Calculations on BeCd2Se2Te (P3m1) with DFT-PBE (remark: doubtful) yield an average high-frequency dielectric constant of 7.612 and an orientationally averaged refractive index in the long-wavelength limit of 2.759.
Calculations on NbWSi$_4$ (No. 11) ((001) biaxial strain, ε$_∥$ = +2.4%, ε$_⊥$ = 0) with DFT-PBE yield an average DOS within approximately ±0.4 eV of the Fermi level of 0.269 states/eV per atom.
With DFT-PBEsol, we obtain for CaLa$_2$TiO$_6$ (No. 14) (under uniaxial strain of -0.75% in the [010] direction) a mean atomic volume of 13.3 Å3/atom.
Calculations on SrPbTi$_2$O$_6$ (No. 99) with DFT-r2SCAN yield a mean atomic volume of 12.2 Å3/atom.
Calculations on NaMgAlS$_3$ (No. 15) with DFT-PBEsol yield a mean atomic volume of 20.5 Å3/atom.
Calculations on Co3AlF12 (Im-3m) with DFT-r2SCAN yield a magnetization M of 0.75 μB/atom.
With DFT-PBEsol, we obtain for CdHgZn$_2$S$_4$ (No. 156) (+2.4% biaxial strain parallel to (0001)) a ΔE vs. the undeformed cell of 8.121 meV atom⁻¹ and an average in-plane stress (tensile positive) of 2.535 GPa.
With DFT-PBE, we obtain for MgCdGe2O4 (P4mm) an electron effective mass of 0.79 m₀.
With rVV10, we obtain for VPtTe$_4$ (No. 10) a mean atomic volume of 27.2 Å3/atom.
With DFT-r2SCAN, we obtain for HfTi2NbSi8 (Pm) an average DOS within approximately ±0.4 eV of the Fermi level of 0.340 states/eV per atom.
With Tersoff (force field), we obtain for zinc-blende SiGe (No. 216) (-1.2% biaxial strain parallel to (110)) a ΔE vs. the undeformed cell of 3.749 meV atom⁻¹ and an average in-plane stress (tensile positive) of -2.395 GPa.
Calculations on Li$_3$Te$_4$TaO$_{12}$ (No. 1) (-0.75% biaxial strain parallel to (001)) with DFT-PBE yield a theoretical band-gap energy of 3.03 eV.
Calculations on Sn$_2$BiTaO$_6$ (No. 25) (lattice fixed to that of Pb$_2$BiTaO$_6$) with DFT-HSE06 yield a theoretical band-gap energy of 2.44 eV.
With PET-OMat-S (machine-learned potential), we obtain for V$_2$Te$_3$ (No. 148) (+2% biaxial strain parallel to (0001)) a mean atomic volume of 25.6 Å3/atom.
Calculations on Li$_4$In$_2$GaAs (No. 166) with AM05 (remark: doubtful) yield an average DOS within approximately ±0.2 eV of the Fermi level of 0.307 states/eV per atom.
Calculations on Ge2Si (I-4m2) (+1% biaxial strain in the (110) plane) with PBE0@PBE yield a theoretical band-gap energy of 1.50 eV.
Calculations on Si3C2Ge (P3m1) with DFT (LDA) (remark: doubtful: it includes the strain energy of another functional's geometry) yield a formation energy from the elements of 0.13 eV per atom.
With DFT-PBEsol, we obtain for TaIrAl$_2$ (No. 119) (under uniaxial strain of -1.2% in the [110] direction) a density of states at the Fermi energy of 0.562 states/eV per atom, a ⟨v$_F$⟩ of 3.531 10⁵ m/s, a ΔE vs. the undeformed cell of 1.861 meV atom⁻¹ and a uniaxial stress σ (positive in tension) of -3.245 GPa.
With rev-vdW-DF2, we obtain for VPt3SSe7 (P3m1) a magnetization M of 0.11 μB/atom.
With DFT-PBE, we obtain for K$_2$NaCl$_3$ (No. 139) (-3% biaxial strain parallel to (001)) a theoretical lowest direct bandgap of 5.027 eV.
Calculations on nickel with LDA (VWN) yield a magnetization M of 0.62 μB/atom. In experiments on it, the saturation moment per atom is 0.616 μB (near 0 K).
Calculations on In$_3$Ga$_2$AlSb$_6$ (No. 156) with DFT-PBE yield a formation energy from the elements of -0.11 eV per atom.
With DFT (LDA), we obtain for wurtzite gallium(III) arsenide a C$_{33}$ of 161.8 GPa and a C$_{44}$ of 36.74 GPa.
With GW (G0W0 from PBEsol), we obtain for epsilon-gallium(II) telluride a theoretical lowest direct bandgap of 1.134 eV. As measured, GaTe (P63/mmc) has a smallest direct gap of 1.45 eV (film, optical transmission).
With DFT-PBE, we obtain for CrNbO4 (Cmmm) (+0.75% uniaxial strain along [010]) a longest Nb bond length in the first coordination shell of 2.013 Å and a ⟨ε$_⊥$⟩ of -0.107 %.
Calculations on CrFeB$_4$ (No. 187) (under uniaxial strain of +1% in the [1$\bar{1}$00] direction) with DFT-PBEsol yield a theoretical band-gap energy of 0.00 eV.
With DFT-PBE, we obtain for cadmium(II) telluride (No. 194) (lattice fixed to that of MnTe) (remark: doubtful) an average DOS within approximately ±0.2 eV of the Fermi level of 0.194 states/eV per atom.
With DFT (LDA), we obtain for Hf$_6$C$_5$ (No. 12) (+0.8% biaxial strain parallel to (001)) a theoretical band-gap energy of 0.00 eV.
Calculations on Sc$_3$AlN$_4$ (No. 6) (under uniaxial strain of +2% in the [100] direction) with DFT-PBE yield an electron effective mass of 0.70 m₀.
With DFT-r2SCAN, we obtain for Al$_2$NP (No. 156) a mean atomic volume of 15.0 Å3/atom.
Calculations on B2 lead(II) selenide with rVV10 yield an energy relative to the rock-salt phase of 230.3 meV atom⁻¹.
With PBE+D3(BJ), we obtain for zirconium(I) chloride (No. 166) a formation energy from the elements of -1.38 eV per atom. When ZrCl (R-3m) is measured, the formation enthalpy is -63 kcal/mol (single crystal, 298.15 K).